At the GW (G0W0 from r2SCAN) level, ScNaS2 (space group R-3m) shows a calculated band-gap energy of 3.45 eV. At the hybrid DFT (HSE06) level, VNiO4 (space group C2/c) shows a calculated band-gap energy of 2.04 eV. According to DFT (r2SCAN), AlYGeO5 (space group Pbam) has a calculated band-gap energy of 4.95 eV. In experiments on Ta3LaO9 (perovskite), the band gap is 3.87 eV. According to hybrid DFT (HSE06), Ta3LaO9 (space group Pnma) has a calculated band-gap energy of 4.35 eV. At the DFT (r2SCAN) level, NiW2B2 (space group Immm) shows a calculated band-gap energy of 0.00 eV. According to hybrid DFT (HSE06), lanarkite-type Pb2O5Se has a calculated band-gap energy of 3.67 eV. According to hybrid DFT (HSE06), Tl2HgSnTe4 (space group I-42m) has a calculated band-gap energy of 0.46 eV. As measured, InSbSe3 (Pnma) has a band gap of 0.92 eV (optical measurement). At the G0W0 with spin-orbit coupling level, InSbSe3 (space group Pnma) shows a calculated band-gap energy of 1.53 eV. According to DFT (r2SCAN), CrCa4N4 (space group Pnma) has a calculated band-gap energy of 1.43 eV. According to r2SCAN+rVV10, Ba3V2O3S4 (space group P63) has a calculated band-gap energy of 0.30 eV. At the an optimally tuned hybrid with spin-orbit coupling level, HfCa6S8 (space group Fm-3m) shows a calculated band-gap energy of 4.05 eV. When GeSe2 (amorphous, glass) is measured, the optical gap is 2.24 eV (approximate). At the GW (G0W0 from r2SCAN) level, GeSe2 (space group I-42d) (start: r²SCAN) shows a calculated band-gap energy of 2.96 eV. At the DD-RSH-CAM with spin-orbit coupling level, Al2Zn3SeS5 (space group Cm) shows a calculated band-gap energy of 3.90 eV. Experiment gives Ag0.5In0.5ZnS2 (alloy) an optical gap of 1.95 eV (solid solution of ZnS and AgInS2). According to hybrid DFT (HSE06), InZn2AgS4 (space group Pmn21) has a calculated band-gap energy of 2.26 eV. According to DFT (r2SCAN), Fe4MnGe3 (space group Pm) has a calculated band-gap energy of 0.00 eV. At the r2SCAN+U level, Li4NiFe3P4O16 (space group Pm) shows a calculated band-gap energy of 2.50 eV.